Simulation summary

| Crystal | Symmetry | Method | Mean atomic volume [A^3/atom] | measured |
|---|---|---|---|---|
| strontium gold oxide (SrAu2O4) | I41/a, no. 88 | r2SCAN meta-GGA | 14.1 | volume = 13.88 Å³/atom (diffraction) |
| ordered Mg0.75Hg0.25Te | I-42m, no. 121 | r2SCAN+rVV10 | 33.7 | - |